Computed values

At the DFT (LDA) level, BaAgSbSe3 (space group P2_1/m, no. 11) (remark: doubtful: it includes the strain energy of another functional's geometry) shows an energy of formation of -0.81 eV per atom.
According to SevenNet-l3i5 (machine-learned potential), ordered Si0.375Ge0.625 (space group Pmm2, no. 25) has an energy of formation of 0.00 eV per atom.
At the PET-MAD-S 1.6 (machine-learned potential) level, CdBe4Te5 (space group I-4m2, no. 119) shows an energy of formation of -0.47 eV per atom.
According to r²SCAN+rVV10, HfPt (space group P4/nmm, no. 129) has an energy of formation of -0.95 eV per atom. In experiments on HfPt (Cmcm), the formation enthalpy is -226 kJ/mol (experimental value quoted from Gachon et al.).
At the r²SCAN+D4 level, NaCdAsO4 (space group I-4, no. 82) shows an energy of formation of -1.55 eV per atom.
According to DFT (LDA), CaHgO2 (space group R-3m, no. 166) has an energy of formation of -2.05 eV per atom.
According to DFT (LDA), Ba2OTe (space group P4/nmm, no. 129) (remark: doubtful: it includes the strain energy of another functional's geometry) has an energy of formation of -2.31 eV per atom.
At the DFT-PBEsol level, BaSrZnAg (space group F-43m) shows an energy of formation of -0.16 eV per atom.
At the r²SCAN+D3(BJ) level, CsGeAs (space group P3m1, no. 156) shows an energy of formation of -0.35 eV per atom.
According to DFT-HSE06, Zr3C2N (space group I4/mmm, no. 139) has an energy of formation of -1.34 eV per atom.
According to DFT (LDA), Ga2AlB2P5 (space group R3m, no. 160) (remark: doubtful: it includes the strain energy of another functional's geometry) has an energy of formation of -0.22 eV per atom.
At the DFT-r2SCAN level, Mg4BiPN6 (space group Cm, no. 8) shows an energy of formation of -0.62 eV per atom.
At the DFT (LDA) level, CaC6 (space group R-3m) shows an energy of formation of -0.12 eV per atom.
At the r²SCAN+D3(BJ)-ATM level, MgBiS2Br (space group C2/m) (remark: doubtful: it includes the strain energy of another functional's geometry) shows an energy of formation of -1.20 eV per atom.
According to DFT-PBEsol, YTeH (space group P-6m2, no. 187) has an energy of formation of -1.25 eV per atom.
At the DFT-PBEsol level, ordered ScSe0.5S0.5 (space group R-3m, no. 166) shows an energy of formation of -1.87 eV per atom.